elemental manganese (I-43m) by DFT-r2SCAN -> ZPE-induced relative change in equilibrium volume 0.71 % of volume, average atomic volume at room temperature 14.56 A^3/atom, density at room temperature 6.26 g/cm3, static bulk modulus 64 GPa, K(T = 0 K) 63 GPa, K(T = 300 K) 61 GPa; vs experiment: volume 12.21 Å³/atom (298 K, diffraction), density 7.43 g/cm³, bulk modulus 118 GPa (293 K)
ZnCu₂SiTe₃S (Cm), at 300 K by DFT-r2SCAN -> median mean free path (MFP) of heat-conducting phonons 110 nm, thermal-conductivity-weighted median phonon group velocity 2.2 km s⁻¹, κ-weighted median phonon relaxation time 45 ps
Cd3SeS2 (Fdd2) by r2SCAN and r2SCAN+rVV10 (remark: signs depend on the cell's orientation) -> electro-optical coefficient r42 -3.35 pm/V, electro-optical coefficient r23 -3.34 pm/V, electro-optical coefficient r51 3.34 pm/V, electro-optical coefficient r13 3.33 pm/V, electro-optical coefficient r33 0.01 pm/V
YS2 (C2/m), electrons by r2SCAN + spin-orbit coupling -> peak thermoelectric power factor per relaxation time at room temperature 8.9 ×10¹⁰ W/(m K² s), peak thermoelectric power factor per relaxation time at 600 K 34 ×10¹⁰ W/(m K² s), peak thermoelectric power factor per relaxation time at 900 K 59 ×10¹⁰ W/(m K² s)